{"compound": "CaPdN", "space_group": "P4/mmm", "method": "HSE06", "calculated band gap [eV]": 0.00}
{"compound": "CdPb3Se2STe", "space_group": "#8", "method": "PBEsol", "remark": "doubtful", "ε_s": 30.2}
{"compound": "NbNiCo4", "space_group": "#216", "method": "PBEsol", "remark": "without LO-TO splitting", "top zone-centre optical mode [cm^-1]": 421}
{"compound": "CuGa3P2Te2", "space_group": "#115", "method": "PBEsol", "Voigt–Reuss–Hill shear modulus [GPa]": 35.68, "polycrystalline Young's modulus (Hill) [GPa]": 91.33, "elastic stiffness coefficient c11 [GPa]": 124.2, "elastic stiffness coefficient c12 [GPa]": 30.08, "elastic stiffness coefficient c13 [GPa]": 52.62}
{"compound": "B2PAs", "space_group": "#122", "method": "PBEsol on HSE06 bands+SOC", "electron mobility averaged over all directions at room temperature [cm² V⁻¹ s⁻¹]": 1748, "electron mobility in the ab plane at room temperature [cm² V⁻¹ s⁻¹]": 2372, "μ_e,∥c (300 K) [cm² V⁻¹ s⁻¹]": 499.3, "directionally averaged hole mobility at room temperature [cm² V⁻¹ s⁻¹]": 1461, "hole mobility in the ab plane at room temperature [cm² V⁻¹ s⁻¹]": 1462, "300 K hole mobility along the crystallographic c axis [cm² V⁻¹ s⁻¹]": 1459}
{"compound": "InGa2AlAs4", "space_group": "#82", "method": "PET-OMat-S (machine-learned potential)", "ΔE_f [eV per atom]": -0.33}
{"compound": "TiZrMoSi6", "space_group": "#3", "method": "PBEsol", "θ_D^el [K]": 679.0}
{"compound": "Zr2Ta2Rh", "space_group": "#139", "method": "PBEsol", "remark": "without LO-TO splitting", "top zone-centre optical mode [cm^-1]": 217}
{"compound": "ZrMnAu4", "space_group": "#12", "method": "HSE06", "minimum optical phonon frequency ω_min at the Γ point (imaginary modes negative) [cm^-1]": 67.41}
{"compound": "ScAuGe", "space_group": "F-43m", "system": "+0.8% uniaxial strain along [111]", "method": "PBEsol", "E_strain [meV per atom]": 0.566, "uniaxial tensile stress (negative in compression) [GPa]": 1.217}
{"compound": "LaScGa4", "space_group": "#191", "method": "r2SCAN", "ΔE_f [eV per atom]": -0.68}
{"compound": "rutile ruthenia", "system": "-1.5% (001) biaxial strain", "method": "PET-OMat-S (machine-learned potential)", "minimum optical phonon frequency ω_min at the Γ point (imaginary modes negative) [cm^-1]": 194.1}
{"compound": "La4Ti3O12", "space_group": "#148", "system": "+1.2% (11-20) biaxial strain", "method": "r2SCAN+rVV10+SOC", "calculated band gap [eV]": 3.40, "measured": "La4Ti3O12 (R-3): optical gap = 3.9 eV (at an unstated temperature, from a diffuse-reflectance Tauc plot, on a powder)"}
{"compound": "Na2YScTe4", "space_group": "#10", "method": "PBEsol", "remark": "doubtful", "ε_s": 17.9}
{"compound": "Au2HgGeS2Se2", "space_group": "C2", "method": "PBEsol", "calculated lowest direct band-gap energy E_dir [eV]": 1.185}
{"compound": "BaPb2N2", "space_group": "#164", "method": "BEEF-vdW", "minimum optical phonon frequency ω_min at the Γ point (imaginary modes negative) [cm^-1]": 40.77}
{"compound": "MgSiO3", "space_group": "R32", "method": "PET-OMat-S (machine-learned potential)", "bulk modulus B_0 [GPa]": 202, "measured": "MgSiO3 (perovskite): bulk modulus = 264 GPa (single crystal, adiabatic, aggregate average, Brillouin spectroscopy)"}
{"compound": "KNCO", "space_group": "#160", "method": "MACE-MPA-0 (machine-learned potential)", "ΔE_f [eV per atom]": -1.13}
{"compound": "antiperovskite Ca3SnO", "system": "+1.5% (110) biaxial strain", "method": "r2SCAN", "E_strain [meV per atom]": 4.487, "avg. in-plane stress (+ = tension) [GPa]": 2.084}
{"compound": "Cu2HgSnSe2Te2", "space_group": "#42", "system": "ε_[010] = +1%, uniaxial", "method": "SevenNet-0 (machine-learned potential)", "minimum optical phonon frequency ω_min at the Γ point (imaginary modes negative) [cm^-1]": 30.99}
{"compound": "L10 IrMn", "method": "r2SCAN", "density of states N(E) averaged over approximately E_F ± 0.4 eV [states/eV per atom]": 1.111, "highest spin moment of any atom [μB]": 3.436}
{"compound": "CaPbO2S", "space_group": "#99", "method": "r2SCAN", "density ρ [g/cm^3]": 5.514, "mean nearest-neighbour distance [Å]": 2.270, "lattice parameter a [Å]": 3.964, "c-axis lattice parameter [Å]": 5.968, "Pb-site bond length averaged over the 4 nearest neighbours [Å]": 2.178}
{"compound": "Sr3CaAu", "space_group": "#221", "method": "PBEsol", "minimum optical phonon frequency ω_min at the Γ point (imaginary modes negative) [cm^-1]": 48.58, "λ": 0.126, "300 K electron mean free path [nm]": 18.19}
{"compound": "ZrAg2In", "space_group": "#99", "method": "SCAN", "density of states N(E) averaged over approximately E_F ± 0.2 eV [states/eV per atom]": 0.552, "mean magnitude of the group velocity on the Fermi surface [10⁵ m/s]": 4.854}